Calculated properties

We ran HSE12s on Gd3AlO in P-4m2 (at 1.5 GPa) and found that its net magnetic moment μ is 0.00 Bohr magnetons per atom.
When trigonal Cd₂Cu₄S₅Se in P3m1 is calculated with r2SCAN meta-GGA, the density of electronic states g(E) within roughly 0.4 eV on either side of the Fermi level is 0.683 states/eV per atom.
We ran PET-MAD-S 1.6 (machine-learned potential) on Mg4CdTe5 in P3m1 and found that its mean atomic volume is 34.1 Å3/atom.
When cubic RhTeV in F4̄3m is calculated with SevenNet-l3i5 (machine-learned potential) (remark: without LO-TO splitting), the ω_max(Γ) is 168 cm^-1.
When tetragonal Al₂CuNi in P4/mmm (+2% biaxial strain in the (001) plane) is calculated with LAK, the density of electronic states g(E) within roughly 0.2 eV on either side of the Fermi level is 0.233 states/eV per atom and the Fermi velocity averaged over the Fermi surface is 9.322 10⁵ m/s.
When monoclinic C₁₆H₈F₂N₂O₂ in P2₁/c is calculated with PBEsol0, the calculated smallest direct gap is 2.380 eV. In experiments on C16H8F2N2O2 (P21/c), the optical gap is 1.66 eV (film, 20 nm, UV-vis absorption).
When tetragonal AlFeGe in P4₂/mmc is calculated with DFT (PBEsol), the transverse sound velocity vt of the polycrystalline aggregate is 3.785 km/s and the Debye temperature from elastic wave velocities is 515.3 K.
When orthorhombic C₂HfN₂Ti₃ in Pmmm (-0.5% biaxial strain in the (001) plane) is calculated with DFT (PBEsol), the calculated bandgap energy is 0.00 eV.
When cubic BeIn₅O₈ in F4̄3m is calculated with MACE-MPA-0 (machine-learned potential), the lowest optical phonon frequency at Γ (imaginary shown as negative) is 62.67 cm^-1.
We ran HSE06 hybrid DFT on In3AsS3 in Cm (-0.75% biaxial strain in the (010) plane) and found that its first-shell As bond distance (max.) is 2.622 Å and its strain component in the direction normal to (010) is 0.281 %.
We ran DFT (PBEsol) on trigonal Cd₃S₄Se₄Zn₅ in P3m1 and found that its lowest optical phonon frequency at Γ (imaginary shown as negative) is 20.34 cm^-1.
We ran r2SCAN meta-GGA on MgY3Ga2 in P4/mmm and found that its a is 3.630 Å, its c lattice constant is 11.00 Å, its crystal density is 4.930 g/cm3 and its nearest-neighbor distance averaged over all atoms is 3.113 Å.
When rhombohedral LiNdSe₂ in R3̄m is calculated with SevenNet-0 (machine-learned potential), the lowest optical phonon frequency at Γ (imaginary shown as negative) is 99.28 cm^-1.
We ran DFT-LDA on rhombohedral BiCuSSi in R3m and found that its formation energy from the elements is -0.09 eV atom⁻¹.
We ran PET-MAD-S 1.6 (machine-learned potential) on BeSe2 in Pnnm and found that its mean atomic volume is 17.8 Å3/atom.
We ran BLYP on Co7AgCuSn3 in Imm2 and found that its calculated bandgap energy is 0.00 eV.
When NiFe2TiO6 in R3 is calculated with optB88-vdW, the density of electronic states g(E) within roughly 0.2 eV on either side of the Fermi level is 0.514 states/eV per atom, the spin polarization near the Fermi level is -95.68 % and the maximum local spin moment is 3.655 μB.
When tetragonal Pb₄S₂SnTe₃ in I4mm (-0.8% biaxial strain in the (001) plane) is calculated with HSE06 hybrid DFT, the strain component in the direction normal to (001) is 0.271 %.
We ran DFT (PBEsol) on cubic FeN₂Ti₇ in Fm3̄m (remark: not the ground state) and found that its density of electronic states g(E) within roughly 0.2 eV on either side of the Fermi level is 0.877 states/eV per atom, its spin polarization near the Fermi level is 18.29 %, its Voigt–Reuss–Hill shear modulus is 94.27 GPa, its VRH Young's modulus is 239.7 GPa, its C11 is 306.1 GPa and its C12 is 108.6 GPa.
We ran r2SCAN meta-GGA on tetragonal Ag₄Au₄Si in I4/mmm and found that its density of electronic states g(E) within roughly 0.2 eV on either side of the Fermi level is 0.267 states/eV per atom.
We ran r2SCAN+D3(BJ) on orthorhombic C₃Se₂ in Cmce and found that its crystal density is 2.839 g/cm3, its nearest-neighbor distance averaged over all atoms is 1.443 Å, its a is 6.343 Å, its length of lattice vector b is 5.417 Å, its c lattice constant is 13.21 Å and its mean first-shell distance at the Se site is 1.698 Å.
When rhombohedral Mn₆STe₅ in R3 (+0.8% uniaxial strain along [11-20]) is calculated with r2SCAN+rVV10, the maximum local spin moment is 4.432 μB.
When Mo3S5Se in R3 is calculated with mBEEF (remark: doubtful: it includes the strain energy of another functional's geometry), the formation energy from the elements is -0.61 eV atom⁻¹.
We ran CHGNet 0.3.0+D3(BJ) (machine-learned potential) on triclinic C₁₆H₂₄B₂P₂ in P1̄ and found that its mean atomic volume is 9.0 Å3/atom. When it is measured, the volume is 9.55 Å³/atom (99 K, diffraction).